First-principles data

Crystal	Symmetry	Case	Method	Remark	Result	experimental value
GeBiSb3Te7	P3m1	-	PBE0@PBE	doubtful: the step to a band edge, which was taken from another method's bands, may not hold here	computed band gap 0.82 eV	-
rhombohedral MgZnSSe	No. 160	-	PBEsol	-	V/N 22.5 Å³/atom	-
fct iron platinum	-	-1.6% biaxial strain parallel to (001)	MEAM (force field)	-	V/N 13.2 Å³/atom	unstrained FePt (P4/mmm): volume = 13.70 Å³/atom (diffraction)
tetragonal La-Pd-Ru-Sn compound LaPdRuSn$_2$	No. 119	-	PBEsol	-	DOS within ~0.2 eV of E$_F$ 0.641 states/eV per atom	-
rhombohedral Ag$_2$V$_2$O$_3$Se$_3$	No. 146	at a pressure of 4 GPa	r²SCAN	-	DOS within ~0.2 eV of E$_F$ 0.296 states/eV per atom; spin polarization near the Fermi level 61.48 %; maximum atom-resolved spin moment 0.990 μ_B	-
orthorhombic Al$_4$PAs$_3$	No. 38	-	B3PW91	-	computed band gap 2.58 eV	-
KLiBi2O6	R32	-3% uniaxial strain along [1-100]	PBEsol	-	computed minimum direct energy gap 0.241 eV	-
rhombohedral magnesium zinc selenide (MgZnSe$_2$)	No. 160	-	GLLB-SC	-	hole conductivity effective mass (directional harmonic mean) 0.394 m_e	-
tetragonal strontium vanadium niobium oxide (Sr$_2$VNbO$_6$)	No. 123	-	PBE	-	DOS within ~0.2 eV of E$_F$ 0.274 states/eV per atom; spin polarization near the Fermi level 55.44 %; maximum atom-resolved spin moment 1.275 μ_B	-
monoclinic Ge$_8$Si$_7$C	No. 8	uniaxial strain ε = -2.4% along [001]	LDA	-	unit-cell parameter a 12.63 Å; b-axis lattice constant 3.841 Å; unit-cell parameter c 12.89 Å; ρ$_{calc}$ 4.263 g/cm3; average nearest-neighbor distance 2.258 Å; shortest Ge–neighbor distance in the first coordination shell 2.025 Å	-
rhombohedral InScGaAlSe$_6$	No. 146	-	PBE	-	ΔE$_f$ -0.83 eV per atom	-
orthorhombic InGaAsN	No. 24	-	SevenNet-l3i5 (machine-learned potential)	-	shear modulus (VRH average) 25.79 GPa; VRH-averaged elastic modulus E 69.10 GPa	-